FeCo4Pt (space group Amm2, #38); PET-OMat-S (machine-learned potential); enthalpy of formation -0.04 eV per atom
Nb3Ti2Mo2 (space group R-3m, #166); PET-OMat-S (machine-learned potential); volume per atom 17.1 Å³ per atom
TaTi (space group P-6m2, #187), 1/1 superlattice; DFT (PBEsol); volume per atom 17.4 Å³ per atom
Ca2Sn2AsP (space group P4mm, #99); r2SCAN meta-GGA; enthalpy of formation -0.86 eV per atom
Ag8InSbBi2 (space group P-4m2, #115), 1/1 superlattice; DFT (PBEsol); volume per atom 20.2 Å³ per atom
Mg2ZnCdSSe3 (space group Cm, #8), 2/2 superlattice; GLLB-SC; conduction-band effective mass 0.17 mₑ
orthorhombic perovskite rubidium niobate; DFT-LDA; computed bandgap 2.58 eV
ScN (space group P42/mnm); DFT (PBEsol); harmonic average of the effective mass of holes over crystal directions 1.644 mₑ; median photon energy of the optical transitions 5.629 eV
Zr2HfGeO8 (space group P-1, #2), 2/2 superlattice; HLE17; median photon energy of the optical transitions 8.483 eV
LiBC (space group P63/mmc); mBJ; harmonic average of the effective mass of holes over crystal directions 0.932 mₑ
rock-salt SnTe (space group Fm-3m); SG4; volume per atom 30.6 Å³ per atom; vs experimental value: volume 31.45 Å³/atom (diffraction)
Co2Ni3Pt3Al4 (space group Pm, #6), 1/1 superlattice; EAM (force field) (remark: doubtful: it relaxed to a cell whose proportions differ from the given one's by over 8%); bulk modulus K 146 GPa
YSiGe (space group P6/mmm, #191), 1/1 superlattice; HSE12s; volume per atom 20.4 Å³ per atom
Ni3GaTe2, free-standing 2D crystal, two monolayers stacked with a 180° twist, tellurium above nickel; rMS-RPBEl; E_vac − EF 4.17 eV
CaMgSn2O6 (space group Amm2), 1 + 1 superlattice; r2SCAN meta-GGA (remark: doubtful); harmonic average of the effective mass of holes over crystal directions 2.567 mₑ
BaSrFe2Co2P4 (space group C222), 1 + 1 superlattice; r2SCAN meta-GGA; volume per atom 17.0 Å³ per atom
TiN (space group P-62m); PBEsol+DMFT; long-time d-shell moment in the paramagnet (maximum over sites) 0.189 μ_B; maximum equal-time d-shell moment 1.458 μ_B; quasiparticle mass renormalisation 1.189
NiSnBiSb (space group Pm), 1 + 1 superlattice; MACE-MPA-0 (machine-learned potential); enthalpy of formation 0.15 eV per atom
MgYCuAs2 (space group P3m1, #156); PET-OMAD-S (machine-learned potential); volume per atom 20.0 Å³ per atom
cubic inverse perovskite Ca3GeO; r2SCAN meta-GGA; enthalpy of formation -1.75 eV per atom
NbMoC2 (space group P63/mmc); PET-OMat-S (machine-learned potential); second-order elastic constant C44 149.1 GPa; maximum zone-centre vibrational frequency of the computational cell 732.4 1/cm; VRH Poisson's ratio 0.274; speed of sound (longitudinal, polycrystalline) 8.173 km/s; isotropic aggregate VS 4.561 km/s; Debye temperature from elastic constants 677.1 K
orthorhombic nickel monosilicide (space group Pnma, #62); LAK; computed bandgap 0.00 eV; vs experimental value: band gap 0 eV (a metal, no gap)
Ba8PbGeP2 (space group P4/mmm, #123), 2/2 superlattice; HSEsol; volume per atom 40.4 Å³ per atom
VFe2NiPt (space group P2/c, #13), 2/2 superlattice; DFT (PBEsol) (remark: doubtful); average distance d_avg from Pt to the 12 nearest atoms 2.628 angstrom; average distance d_avg from Ni to the 12 nearest atoms 2.532 angstrom